DFT results

Ge$_{6}$Se$_{5}$Te [C2/m], -1.5% [100] uniaxial strain
functional: DFT-r2SCAN
mean atomic volume: 23 Å³/atom

TaW3S2Se6 [P-6m2]
functional: GFN1-xTB (tight binding)
mean atomic volume: 18 Å³/atom

cubic lanthanum gallate
functional: DFT-r2SCAN
mean atomic volume: 12 Å³/atom
expt.: LaGaO3 (Pnma): volume 11.74 Å³/atom (diffraction)

Ca2ZrS2Se2 [I4/mmm], at 2 GPa
functional: PET-MAD-S 1.6 (machine-learned potential)
mean atomic volume: 25 Å³/atom

TiCo2NiSi5 [P3m1], +0.8% uniaxial strain along [11-20]
functional: MACE-MPA-0 (machine-learned potential)
mean atomic volume: 14 Å³/atom

A15 Ta3Au [Pm-3n]
functional: DFT-PBEsol
mean atomic volume: 17 Å³/atom
expt.: volume 17.78 Å³/atom (diffraction)

KSrHfNbO$_{6}$ [F$\bar{4}$3m]
functional: MACE-MPA-0+D3(BJ) (machine-learned potential)
mean atomic volume: 14 Å³/atom

Al$_{3}$Cu$_{3}$SeS$_{5}$ [P31m]
functional: DFT-r2SCAN
mean atomic volume: 17 Å³/atom

ZrNbSi$_{2}$P$_{2}$ [P4mm]
functional: DFT-PBEsol
mean atomic volume: 16 Å³/atom

MnPtS$_{2}$ [R$\bar{3}$m]
functional: PET-OMat-S (machine-learned potential)
mean atomic volume: 16 Å³/atom

C$_{2}$H$_{6}$Hg [P2$_{1}$/c], external pressure of 0.5 GPa
functional: r²SCAN+D3(BJ)
mean atomic volume: 10 Å³/atom

InGa$_{2}$BP$_{4}$ [R3m]
functional: GFN1-xTB (tight binding)
mean atomic volume: 21 Å³/atom

Co$_{2}$B (dicobalt boride) [I4/mcm], external pressure of 5 GPa
functional: HSE12s
remark: doubtful: the cell isn't fully relaxed
mean atomic volume: 9 Å³/atom
expt.: Co2B (I4/mcm) at ambient pressure: volume 8.85 Å³/atom (diffraction)

La$_{6}$Co$_{2}$Pd [P$\bar{3}$1c]
functional: BEEF-vdW
mean atomic volume: 32 Å³/atom

Ba$_{2}$Ni$_{3}$Sb$_{2}$O$_{2}$ [I4/mmm]
functional: PET-OMat-S (machine-learned potential)
remark: doubtful: it relaxed to a cell whose proportions differ from the given one's by over 8%
mean atomic volume: 20 Å³/atom

GeSc$_{4}$STe$_{6}$ [P$\bar{3}$m1]
functional: rev-vdW-DF2
mean atomic volume: 27 Å³/atom

Pb$_{3}$SeTe$_{2}$ [I4/mmm]
functional: DFT-r2SCAN
mean atomic volume: 33 Å³/atom

RbMgInTe$_{2}$ [Cmme]
functional: DFT-PBEsol
mean atomic volume: 39 Å³/atom

Cs2H4AsPO8 [C2]
functional: DFT-r2SCAN
mean atomic volume: 15 Å³/atom

LaAuZnAs$_{2}$ [P3m1]
functional: DFT-PBEsol
mean atomic volume: 22 Å³/atom

Sb4SeSTe4 [Pm]
functional: r²SCAN+D3(BJ)
mean atomic volume: 31 Å³/atom

IrNi$_{5}$Cu$_{4}$ [P4/mmm]
functional: SOGGA
mean atomic volume: 11 Å³/atom

Fe$_{4}$Ni$_{5}$ [I4/m], external pressure of 5 GPa
functional: DFT-PBEsol
mean atomic volume: 11 Å³/atom

Pd$_{5}$Cu [P4/mmm]
functional: EAM (force field)
mean atomic volume: 14 Å³/atom

In3Al2GaN5P [Cm]
functional: DFT-r2SCAN
mean atomic volume: 14 Å³/atom

MgSn$_{2}$PbTe$_{4}$ [P2/m]
functional: WC
mean atomic volume: 31 Å³/atom

IrCoNi$_{2}$Al$_{4}$ [I4mm]
functional: r²SCAN-L
mean atomic volume: 12 Å³/atom

Cs$_{2}$TlRhCl$_{6}$ [Fm$\bar{3}$m]
functional: rSCAN
mean atomic volume: 30 Å³/atom

FeCu$_{3}$ [I4/mmm]
functional: HSE03
mean atomic volume: 13 Å³/atom

Ta$_{2}$Rh$_{2}$GaAl [P$\bar{6}$m2]
functional: DFT-r2SCAN
mean atomic volume: 15 Å³/atom

LaH$_{2}$Br [R$\bar{3}$m]
functional: HSE06+D3
mean atomic volume: 19 Å³/atom

CN [Pnnm]
functional: DFT-PBEsol
mean atomic volume: 6 Å³/atom